Pb2Ca2IBr7 (Cm); rev-vdW-DF2; calculated band gap 2.9 eV
LiThNSe (R-3m), +4.5% shear, axes [11-20] and [1-100]; PBE0-1/3; calculated band gap 4.1 eV
Cr2MoVN4 (P3m1); r²SCAN+rVV10; calculated band gap 0.0 eV
MgCd3Hg2Te6 (P3m1); TPSSh; calculated band gap 0.8 eV
K2RbBiF6 (R3); HSE06; calculated band gap 6.3 eV
CsAgHfF6 (P312), +2.25% shear, axes [1-100] and [11-20]; vdW-DF-cx; calculated band gap 3.5 eV
CsZnInBr2Cl4 (C2); revTPSS; calculated band gap 3.6 eV
HfGaSe (P4/nmm); HSEsol+SOC; calculated band gap 0.0 eV
Ba4BiAsO8 (Cmmm), -1.5% [100] uniaxial strain; r²SCAN-L; calculated band gap 1.7 eV
CdNiSnSe4 (I-4); SCAN+rVV10 (remark: not the ground state; doubtful: the run may have ended in a false, metastable or unconverged electronic or spin state); calculated band gap 0.0 eV
Y2In2GaN5 (R-3m), biaxial ε_∥ = -1.5%, (10-10) plane; evGW0@r²SCAN; calculated band gap 2.1 eV
potassium niobate (P4mm), +1% [001] uniaxial strain; LDA (VWN); calculated band gap 1.5 eV
Li2CrOBr5 (Cm); revPBE0 (remark: doubtful: it relaxed to a cell whose proportions differ from the given one's by over 8%); calculated band gap 2.9 eV
PtZn2Al (P4/mmm); BEEF-vdW; calculated band gap 0.0 eV
TlIn4I5 (Immm); r2SCAN; calculated band gap 1.6 eV
chalcopyrite Ga0.5Al0.5N, biaxial ε_∥ = -0.75%, (001) plane; DD-r²SCANH; calculated band gap 4.9 eV
MgZrN2 (I41/amd), biaxial ε_∥ = -1%, (001) plane; HSE06; calculated band gap 1.7 eV
Rb3K3OSe2 (Fmm2); r²SCAN+D3(BJ)-ATM; calculated band gap 2.0 eV
ordered Ge0.5Si3.5C (R3m), -3% biaxial strain in (0001), no Poisson relaxation; AM05; calculated band gap 0.0 eV
BiSbOS2 (Ima2), on the lattice of YBiOS2; rev-vdW-DF2; calculated band gap 0.9 eV
Ge3SeS5 (R3), constrained to the Pt3SeS5 lattice; HSE06+D3(BJ) (remark: doubtful: it relaxed to a cell whose proportions differ from the given one's by over 8%); calculated band gap 0.0 eV
NaAuO2 (C2/m); HSE06; calculated band gap 3.0 eV
AcZn2VN4 (I-42m), +2% [001] uniaxial strain; PBEsol; calculated band gap 1.1 eV
CaInP (P3m1); MS2; calculated band gap 0.6 eV
cubic boron arsenide; GFN1-xTB (tight binding); calculated band gap 1.3 eV; vs experiment: band gap = 1.82 eV (cubic (zinc blende), single crystal, 300 K, UV-visible absorption)
ordered Ba2Mg0.5Zn0.5 (P4/mmm); PBEsol; calculated band gap 0.0 eV
2H-tungsten ditelluride; r²SCAN+rVV10; calculated band gap 1.0 eV; vs experiment: WTe2 (1T' monolayer, Pmn21): band gap = 0.06 eV (monolayer, film, ARPES)
ordered Hf0.5Zr0.5S0.75Se1.25 (P3m1), biaxial ε_∥ = +3%, (0001) plane; HSE06+D3(BJ); calculated band gap 1.0 eV
ordered MoS0.75Se0.5Te0.75 (P3m1); rVV10; calculated band gap 0.0 eV
CdHg2S2Se (R3m); HSE06; calculated band gap 0.6 eV
Ba4SeTe3 (Pmmm); r2SCAN; calculated band gap 2.0 eV
CuInSiS4 (I-4); LDA; calculated band gap 1.6 eV